First-principles data

| crystal | space group | case | observed | functional | remark | result |
|---|---|---|---|---|---|---|
| WS2 | P-62c | - | WS2 (C7, P63/mmc): density = 7.5 g/cm³; WS2 (P63/mmc): cohesive energy = 5.71 eV per atom (heats of formation) | r²SCAN+rVV10 | - | density 7.27 g/cm³; energy above competing phases 13 meV/atom; cohesive energy 5.75 eV/atom |
| ScCo6Ga6 | Immm, #71 | double counting: fixed, bands: r2scan, kelvin: 600 | - | r²SCAN+DMFT at 600 K with a fixed double counting | - | magnetic ions' share of the states at the poorer edge of the gap by DMFT, taken as 0 if there is no gap or a wide band sets it 0.00 % |
| titanium sesquioxide (Ti2O3) | Pbcn, #60 | - | - | a test of r²SCAN+U's magnetic order (no splitting calculated) | not an altermagnet | mean altermagnetic splitting in HSE06 0.000 eV |
| Ge2SiO6 | P42/mnm, #136 | - | - | DFT-r2SCAN | - | volume 8.8 Å³/atom |
| LaMnHfO5 | P21, #4 | - | - | r²SCAN+U | - | largest atomic moment 3.33 μB; magnetisation 0.00 T; lead of parallel spins over the best other order -2 meV per magnetic atom |
| GeRuSiO6 | P1, #1 | - | - | DFT-r2SCAN | - | net moment 0.01 μB/atom |
| LiCuO2 | R-3m | - | - | r²SCAN+U | - | energy of formation -1.25 eV/atom |
| WRu | P-6m2, #187 | - | - | DFT-r2SCAN | - | density 16.08 g/cm³; cohesive energy 7.00 eV/atom; states at Fermi level 0.772 per eV per atom |
| FeCoPd3Ge3 | P-31m, #162 | - | - | DFT-r2SCAN | - | shear modulus 47 GPa; Young's modulus 125 GPa |
| ZnSn2Sb2 | C2, #5 | - | - | PET-MAD, harmonic, on a structure that the potential relaxed and DFT didn't | - | lowest optical phonon at Γ (negative if imaginary) by a learned potential 45 cm⁻¹; highest phonon at Γ without the LO shift by a learned potential 200 cm⁻¹; lowest phonon among the waves that double the cell (negative if imaginary) by a learned potential 31 cm⁻¹; most imaginary phonon (negative, or 0 if there is none) by a learned potential 0 cm⁻¹; top of the phonon spectrum by a learned potential 201 cm⁻¹; mean phonon frequency by a learned potential 127 cm⁻¹ |
| CsCl-type VMn | - | j: 0.95, double counting: fixed, bands: pbesol, kelvin: 600 | - | PBEsol+DMFT at 600 K with J = 0.95 eV and a fixed double counting | - | magnetic ions' share of the states at the poorer edge of the gap by DMFT, taken as 0 if there is no gap or a wide band sets it 0.00 % |
| BaMg5Bi4 | P-3m1, #164 | - | - | G0W0 from HSE06 with spin-orbit coupling | - | inversion energy by G0W0 (negative if inverted) 0.35 eV; margin of the class by G0W0 0.35 eV; lasting inversion energy by G0W0 0.35 eV |
| CoCrF7 | I-4, #82 | - | - | r²SCAN+U+rVV10 | - | density 3.80 g/cm³; energy above competing phases 23 meV/atom |
| Sc3Pt2In3 | P-62m, #189 | (11-21) facet | - | DFT-r2SCAN | - | surface energy 1.22 J/m2 |
| Ba3Nb2O8 | C2/c | - | Ba3Nb2O8 (R-3m): volume = 17.29 Å³/atom (diffraction) | DFT-r2SCAN | - | volume 17.4 Å³/atom |
| BaMgO2 | P3121, #152 | - | - | the RPA on formation and cohesion (on r²SCAN's orbitals) | - | cohesive energy by the RPA 4.89 eV per atom; formation energy by the RPA -2.87 eV per atom |